DFT results

SevenNet-0 (machine-learned potential) gives rhombohedral W3V2Ti2 (R-3m) a V/N of 15.4 Å³ per atom. r²SCAN gives tetragonal HfCdSb (P4/nmm) a V/N of 23.5 Å³ per atom. LDA gives orthorhombic MgRb2CsCl5 (Immm) a V/N of 29.4 Å³ per atom. MACE-MPA-0 (machine-learned potential) gives trigonal B2NP (P3m1) (-1.5% equibiaxial strain in (11-20)) a V/N of 8.9 Å³ per atom. PBEsol predicts that LaFeGa5 (P4/mmm) (remark: not the ground state; doubtful) has a V/N of 18.2 Å³ per atom. HSE06 gives L12 Fe3Ge a V/N of 12.8 Å³ per atom. Measurements on Fe3Ge (P63/mmc) find a volume of 12.21 Å³/atom (diffraction). LDA predicts that rhombohedral W2Nb3 (R-3m) has a V/N of 16.2 Å³ per atom. SevenNet-l3i5 (machine-learned potential) gives ZrNbAl (P63/mmc) a V/N of 18.9 Å³ per atom.